Simulation summary

compound; space group; experiment; theory; V/N [Å³ per atom]
Y2Pd3CuGe4; P-4m2; -; r2SCAN; 18.0
KNaO₅Si₂; P2₁/c; volume = 14.52 Å³/atom (diffraction); r2SCAN; 13.5
Zr4InC2S; P-6m2; -; r2SCAN; 17.0
NaLiZn3O4; Cm; -; r2SCAN; 11.4
Fr₂H₅Mn; I4mm; -; r2SCAN; 24.1
BiNaO₈SW; I4̄; -; r2SCAN; 12.7
Cs5SbS4F2; Amm2; -; r2SCAN+rVV10; 36.3
Cl₂H₆N₂Pt; P4/mnc; volume = 11.83 Å³/atom (293 K, diffraction); r2SCAN+rVV10; 11.5
half-Heusler NiSbSc; -; -; r2SCAN; 18.7
FeRh₁₄Sc; P4/mmm; -; r2SCAN; 13.9
AlAu₂Zn₂; Cmc2₁; -; r2SCAN; 16.4
FeNbRu₂; P4/mmm; -; r2SCAN; 14.6
Ni₄Ti₁₁Zn₉; Cmmm; -; r2SCAN; 14.6
As₂La₂Rh; P6₃/mmc; -; r2SCAN+rVV10; 24.8
AsCu₃S; P2₁/m; -; r2SCAN; 16.7
CsF₅Tc; Pmc2₁; -; r2SCAN; 18.6